La₂Ag₄ZnGa intermetallic (R3̄m); PET-OMAD-S (machine-learned potential); mean atomic volume: 21.7 Å3/atom
Ba2LaNbO6 (C2/m), +1% biaxial strain in the (001) plane; PBEsol; mean atomic volume: 16.1 Å3/atom; vs observed: unstrained Ba2LaNbO6 (C2/m): volume 16.10 Å³/atom (diffraction)
vanadium bismuth antimonide (V₃BiSb) (R3̄m), -0.5% biaxial strain in the (0001) plane; PBEsol; mean atomic volume: 17.6 Å3/atom
zinc manganese sulfide (ZnMnS₂) (R3m); PBEsol (remark: not the ground state); mean atomic volume: 20.2 Å3/atom
LiAg2Sb (Fm-3m); LDA; mean atomic volume: 17.6 Å3/atom
AlB2-type CaGa₂ (P6/mmm); revPBE; mean atomic volume: 24.2 Å3/atom
hafnium zirconium nickel silicide (Hf₂ZrNi₃Si₃) (P2₁/m); PBE; mean atomic volume: 14.8 Å3/atom
Hg₂PCl (P3m1); r2SCAN; mean atomic volume: 28.8 Å3/atom
indium gallium aluminum nitride (In₃Ga₃Al₂N₈) (Cm), +1.5% biaxial strain in the (100) plane; GFN1-xTB (tight binding); mean atomic volume: 14.6 Å3/atom
AuCu₂ intermetallic (Fd3̄m); PBEsol; mean atomic volume: 13.2 Å3/atom
vanadium tungsten nitride (VWN₂) (Imm2); r2SCAN; mean atomic volume: 9.4 Å3/atom
fluorite CaF₂, +1% biaxial strain in the (111) plane; LDA; mean atomic volume: 12.7 Å3/atom; vs observed: unstrained CaF2 (Fm-3m): volume 13.59 Å³/atom (diffraction)
cubic perovskite SrSnO₃; rigid-ion Morse (force field); mean atomic volume: 13.5 Å3/atom; vs observed: SrSnO3 (Pnma): volume 13.13 Å³/atom (diffraction)
Ba₂Mn₂Sb₂O (P6₃/mmc), -1% uniaxial strain along [0001]; PBE; mean atomic volume: 27.8 Å3/atom; vs observed: unstrained Ba2Mn2Sb2O (P63/mmc): volume 27.50 Å³/atom (diffraction)
tetragonal HfO₂, -3.6% biaxial strain in the (001) plane; MACE-MPA-0 (machine-learned potential); mean atomic volume: 10.6 Å3/atom; vs observed: unstrained HfO2 (P21/c): volume 11.53 Å³/atom (diffraction)
cadmium zinc telluride (CdZnTe₂) (P6₃mc); PET-OMat-S (machine-learned potential); mean atomic volume: 32.9 Å3/atom